Computed values

| Compound | Space group | System | Functional | Remark | Result | experimental value |
|---|---|---|---|---|---|---|
| Zn4S3Se | P3m1 | +1% biaxial strain in the (11-20) plane | DFT (PBEsol) | - | V/N 20.3 Å³/atom | - |
| InGa₂N₃ | Cmc2₁, no. 36 | -1.5% uniaxial strain parallel to [100] | DFT (PBEsol) | - | V/N 12.5 Å³/atom | - |
| CdSb | P63/mmc | - | PW91 | doubtful: it includes the strain energy of another functional's geometry | ΔE (vs. Pbca phase) 159.7 meV per atom | - |
| B1 gallium nitride | - | - | GFN1-xTB (tight binding) | - | compression modulus 110 GPa | bulk modulus = 208 GPa (NaCl type, bulk material, high-pressure phase, high-pressure X-ray diffraction) |
| YSc₂In₃N₆ | C2/m, no. 12 | biaxially strained by +1% in the (010) plane | DFT (PBEsol) | - | elastic strain energy 2.628 meV per atom; direction-averaged in-plane stress σ_ip (positive for tension) 3.775 GPa | - |
| Si3C | R3m | at 5 GPa | DFT (r2SCAN) | - | average DOS within approximately ±0.2 eV of the Fermi level 0.168 states/eV per atom; average electron speed at the Fermi level 7.181 10⁵ m/s | - |
| ordered Cd₀.₄Zn₀.₆S₀.₆Te₀.₄ | R3m, no. 160 | biaxially strained by +0.5% in the (112̄0) plane | CHGNet 0.3.0+D3(BJ) (machine-learned potential) | - | V/N 25.0 Å³/atom | - |
| Pt2Mo-type VNi2 | Immm | +4.5% uniaxial strain along [100] | PET-OMAD-S (machine-learned potential) | - | elastic strain energy 10.71 meV per atom; uniaxial stress (tension positive) 5.694 GPa | - |
| Sc2TaNbN4 | P3m1 | P3m1 order with 20% unlike pairs | DFT (PBE) | - | average DOS within approximately ±0.4 eV of the Fermi level 0.199 states/eV per atom; energy per atom referenced to the P6̄m2-ordered phase with 40% unlike pairs 166.7 meV per atom | - |
| ordered Ge₁.₅Sn₁.₅N₄ | P6̄, no. 174 | - | SevenNet-0 (machine-learned potential) | without LO-TO splitting | top zone-centre optical mode 780 cm^-1 | - |
| cinnabar-type mercuric oxide | - | - | PBEsol+D3(BJ)-ATM | - | V/N 15.7 Å³/atom | HgO (Imm2): volume = 16.13 Å³/atom (diffraction) |
| ordered Ta₀.₅Nb₀.₅W₂.₅Mo₀.₅ | R3m, no. 160 | biaxially strained by -1.6% in the (0001) plane | DFT (r2SCAN) | - | strain component in the direction normal to (0001) 1.676 % | - |